Calculated properties

| crystal | space group | system | method | remark | result | lab value |
|---|---|---|---|---|---|---|
| Ni$_3$Fe$_5$ | No. 155 | - | GGA-PBEsol | - | polycrystalline shear wave velocity 2.669 km s⁻¹; Debye temperature from elastic constants 400.4 K | - |
| Sn$_2$AgYS$_4$ | No. 10 | +1% uniaxial deformation along [001] | r²SCAN | - | maximum distance from Y to its first-shell neighbors 2.773 Å; average lateral strain -0.347 % | - |
| GaV | No. 63 | (001) in-plane biaxial strain of +0.75% | r²SCAN | - | lowest optical phonon frequency at Γ (imaginary shown as negative) -38.81 cm^-1 | - |
| Ba3CaSe4 | Cmmm | - | GGA-PBEsol | - | average high-frequency dielectric constant 5.649; polarization-averaged long-wavelength refractive index 2.377 | - |
| ordered PtS$_{1.25}$Se$_{0.75}$ | No. 6 | - | rVV10 | - | N(E) within ~0.4 eV of E$_F$ 0.187 states/eV per atom; modulus of rigidity (Hill average) 33.18 GPa; Young's modulus (Voigt–Reuss–Hill average) 82.08 GPa; Poisson's ratio (Voigt–Reuss–Hill average) 0.237 | - |
| NaBSiS$_4$ | No. 82 | - | PBEsol on HSE06 bands+SOC | - | directionally averaged electron mobility at 300 K 22.70 cm2/V·s; in-plane (basal) electron mobility at 300 K 21.15 cm2/V·s; c-axis electron mobility μ$_n$ (300 K) 25.82 cm2/V·s; orientation-averaged mobility of holes at 300 K 40.75 cm2/V·s; in-plane (ab) hole mobility at 300 K 37.44 cm2/V·s; μ$_h$ (∥ c, 300 K) 47.38 cm2/V·s | - |
| In$_2$AlMg | No. 119 | (001) in-plane biaxial strain of +3% | TM | - | V/N 21.7 A^3/atom | - |
| SnNi$_2$V | No. 225 | lattice fixed to that of NbNi$_2$Sn | r²SCAN | without LO-TO splitting | top zone-centre optical mode 188 cm^-1 | - |
| Mg2SiO4 | Fddd | - | r2SCAN+rVV10 | doubtful: it includes the strain energy of another functional's geometry | structural energy difference relative to the Fd-3m form 59.58 meV/atom | - |
| ScTeSe | Cm | - | GGA-PBEsol | - | Debye temperature from elastic constants 262.9 K | - |
| AlBiSe$_3$ | No. 160 | - | rVV10 | - | K$_0$ 37 GPa | - |
| RbVBr6 | C2/m | - | HSE | - | V/N 37.1 A^3/atom | - |
| HgLi$_2$Se | No. 225 | - | WC | - | theoretical electronic band gap 0.00 eV | - |
| AlPdTa | No. 107 | - | HSE | - | K$_0$ 188 GPa | - |
| palladium(II) selenide | No. 131 | - | HSE | - | V/N 21.9 A^3/atom | PdSe (P42/mbc): volume = 19.50 Å³/atom (153 K, diffraction) |
| NiZr$_2$P | No. 38 | - | PET-OMat-S (machine-learned potential) | - | modulus of rigidity (Hill average) 74.53 GPa; Young's modulus (Voigt–Reuss–Hill average) 191.8 GPa; Poisson's ratio (Voigt–Reuss–Hill average) 0.287; longitudinal wave speed c$_L$ in a polycrystal 6.073 km s⁻¹; polycrystalline shear wave velocity 3.321 km s⁻¹; Debye temperature from elastic constants 431.2 K | - |
| VZrHfN$_2$ | No. 160 | - | GGA-PBEsol | - | resistivity ρ at 300 K 30.2 μΩ cm | - |
| Ni$_2$VSi$_2$ | No. 139 | - | HSE | - | magnetic moment 0.22 Bohr magnetons per atom | - |
| ordered Ga$_{0.5}$Al$_{0.5}$N | No. 129 | (001) in-plane biaxial strain of +0.8% | GGA-PBEsol | - | strain energy 1.278 meV/atom; half-trace of the in-plane stress tensor (compression negative) 3.253 GPa | - |
| PdGa2S4 | C2/m | - | LDA | - | V/N 19.5 A^3/atom | - |
| silicon monotelluride | No. 36 | - | LDA | - | V/N 27.0 A^3/atom | - |
| Ag$_3$Li | No. 221 | - | LDA | doubtful | N(E) within ~0.2 eV of E$_F$ 0.338 states/eV per atom; average v$_F$ 9.364 10⁵ m/s | - |
| SnIrCa | No. 129 | pressurized to 6 GPa | GGA-PBEsol | - | lowest optical phonon frequency at Γ (imaginary shown as negative) 91.62 cm^-1 | - |
| Ta2Mo5 | I4/mmm | - | PET-MAD-S 1.6 (machine-learned potential) | - | K$_0$ 172 GPa | - |